At the GGA-PBEsol level, GeSi2 [I-4m2] (remark: without LO-TO splitting) shows a maximum zone-center phonon frequency (no LO-TO splitting) of 478 cm-1.
According to DFT-LDA, half-Heusler MgPtSb (remark: without LO-TO splitting) has a maximum zone-center phonon frequency (no LO-TO splitting) of 244 cm-1.
At the GGA-PBEsol level, fluorite-type titanium hydride (at 2 gigapascals) (remark: without LO-TO splitting) shows a maximum zone-center phonon frequency (no LO-TO splitting) of 1328 cm-1.
According to DFT-LDA, half-Heusler TiRhSb (remark: without LO-TO splitting) has a maximum zone-center phonon frequency (no LO-TO splitting) of 239 cm-1.
Measurements on Si0.5Ge0.5 (diamond-type random alloy, Fd-3m) find a highest zone-centre phonon of 490 cm⁻¹ (film, 300 K, Raman scattering). At the DFT-LDA level, zinc blende Si0.5Ge0.5 (under biaxial strain of -1.6% in the (001) plane) (remark: without LO-TO splitting) shows a maximum zone-center phonon frequency (no LO-TO splitting) of 427 cm-1.
Experiment gives LiZnP (F-43m) at ambient pressure a highest zone-centre phonon of 363 cm⁻¹ (Raman scattering). According to GGA-PBEsol, lithium zinc phosphide [F-43m, #216] (at 6 gigapascals) (remark: without LO-TO splitting) has a maximum zone-center phonon frequency (no LO-TO splitting) of 422 cm-1.
At the AM05 level, TiTaNb2 [P4mm, #99] (remark: without LO-TO splitting) shows a maximum zone-center phonon frequency (no LO-TO splitting) of 234 cm-1.
When unstrained PbTe (Fm-3m) is measured, the highest zone-centre phonon is 31.7 cm⁻¹ (a transverse optical mode, at 300 K). According to GGA-PBEsol, rock salt lead telluride ((001)-plane biaxial strain: +1.5%, cell clamped out of plane) (remark: without LO-TO splitting) has a maximum zone-center phonon frequency (no LO-TO splitting) of 45 cm-1.
According to GGA-PBEsol, In2AlP2As [P3m1, #156] (remark: without LO-TO splitting) has a maximum zone-center phonon frequency (no LO-TO splitting) of 423 cm-1.
As measured, LiN3 (C2/m) has a highest zone-centre phonon of 2092 cm⁻¹ (infrared-active asymmetric azide stretch). According to SevenNet-l3i5+D3(BJ) (machine-learned potential), LiN3 [R-3m] (remark: without LO-TO splitting) has a maximum zone-center phonon frequency (no LO-TO splitting) of 2270 cm-1.
According to GGA-PBE, D022 titanium trialuminide ((001)-plane biaxial strain: +1.5%, cell clamped out of plane) (remark: without LO-TO splitting) has a maximum zone-center phonon frequency (no LO-TO splitting) of 322 cm-1.
According to PET-OMat-S+D3(BJ) (machine-learned potential), YGaN2 [P-4m2, #115] (remark: without LO-TO splitting) has a maximum zone-center phonon frequency (no LO-TO splitting) of 591 cm-1.
According to DFT-LDA, Al3P2As [Imm2, #44] (remark: without LO-TO splitting) has a maximum zone-center phonon frequency (no LO-TO splitting) of 440 cm-1.
According to GGA-PBEsol, MgCd2Te3 [P3m1, #156] (remark: without LO-TO splitting) has a maximum zone-center phonon frequency (no LO-TO splitting) of 256 cm-1.
At the PET-OMAD-S (machine-learned potential) level, HfWAlC [P-6m2, #187] (remark: without LO-TO splitting) shows a maximum zone-center phonon frequency (no LO-TO splitting) of 656 cm-1.
According to PET-OMAD-S (machine-learned potential), AlBP2 [P3m1, #156] (remark: without LO-TO splitting) has a maximum zone-center phonon frequency (no LO-TO splitting) of 681 cm-1.